First-principles data

YAlGaN3 (space group #156)
functional: LDA
volume: 10.4 Å3/atom

spinel CuRh2Se4, P = 10 GPa
functional: PBEsol
volume: 17.7 Å3/atom

GeSc2Te4 (space group #119)
functional: PBE
volume: 29.4 Å3/atom

WTiO4 (space group #65)
functional: LDA
volume: 10.5 Å3/atom

Mg2GeSiO6 (space group #146)
functional: r2SCAN+rVV10
volume: 9.2 Å3/atom

alumina (space group #15)
functional: PBE
volume: 11.9 Å3/atom
observed: Al2O3 (R-3c): volume = 8.47 Å³/atom (diffraction)

příbramite (copper antimony diselenide), (010) plane strained biaxially by -2.4%
functional: PBE
volume: 23.8 Å3/atom

InGaAl2O6 (space group #8)
functional: PET-OMat-S (machine-learned potential)
remark: doubtful: it relaxed to a cell whose proportions differ from the given one's by over 8%
volume: 11.0 Å3/atom

Cu6AlGa (space group #25)
functional: optB88-vdW
volume: 12.5 Å3/atom

Li8VO6 (space group #148), (0001) plane strained biaxially by +1%
functional: PBE
volume: 8.4 Å3/atom

MnFePtNi9 (space group P4mm), -2% biaxial strain in the (110) plane
functional: SevenNet-0 (machine-learned potential)
volume: 11.2 Å3/atom

FeVO3 (space group #161)
functional: r²SCAN
volume: 9.9 Å3/atom

In3PAsSb (space group #156)
functional: PET-OMat-S (machine-learned potential)
volume: 30.8 Å3/atom

Ba2MnCrO6 (space group #123)
functional: CHGNet 0.3.0 (machine-learned potential)
remark: not the ground state
volume: 13.0 Å3/atom

W3Mo (space group #166), (11-20) plane strained biaxially by +2.4%
functional: r²SCAN
volume: 16.4 Å3/atom

TaNbV2O10 (space group #75), +1.6% uniaxial deformation along [001]
functional: SevenNet-0 (machine-learned potential)
volume: 14.1 Å3/atom

RbNaPb2Cl6 (space group #123), P = 6 GPa
functional: LDA
volume: 27.6 Å3/atom

TiWNi2Si4 (space group #10)
functional: PBE
volume: 13.4 Å3/atom

MgHfN2 (space group #122)
functional: PBE
volume: 14.3 Å3/atom

MoVSeTe3 (space group P3m1)
functional: rev-vdW-DF2
volume: 23.9 Å3/atom

HgZnTe2 (space group P63mc)
functional: WC
volume: 31.1 Å3/atom

Fe7Ru (space group #187), P = 16 GPa
functional: SCAN
volume: 9.8 Å3/atom

ReWS2Se2 (space group P-6m2), -2% uniaxial strain along [1-100]
functional: PBE+D3(BJ)
volume: 17.9 Å3/atom

NaLaAg2Zn2 (space group Cm), +0.8% uniaxial strain along [010]
functional: PBEsol
volume: 21.3 Å3/atom

Sc2GaAlO6 (space group #187)
functional: PBEsol
volume: 10.6 Å3/atom

LiIn (space group #221)
functional: MACE-MPA-0 (machine-learned potential)
volume: 19.5 Å3/atom
observed: LiIn (Fd-3m): volume = 19.53 Å³/atom (diffraction)

Y2Fe2AlSb (space group #38)
functional: SevenNet-l3i5 (machine-learned potential)
volume: 20.5 Å3/atom

Ti2S3Se (space group Cm)
functional: PBE+D3(BJ)
volume: 18.8 Å3/atom

In2GaAlP4 (space group #82), (100) plane strained biaxially by +1%
functional: PBEsol
volume: 22.9 Å3/atom

LaYAl2O6 (space group #121), (001) plane strained biaxially by -3%
functional: PBE
volume: 10.4 Å3/atom

CaLaAuSi3 (space group #38), (001) plane strained biaxially by -2.25%
functional: LDA
volume: 20.3 Å3/atom

ZrNbF6 (space group #225), (111) plane strained biaxially by -1%
functional: PBE
volume: 18.2 Å3/atom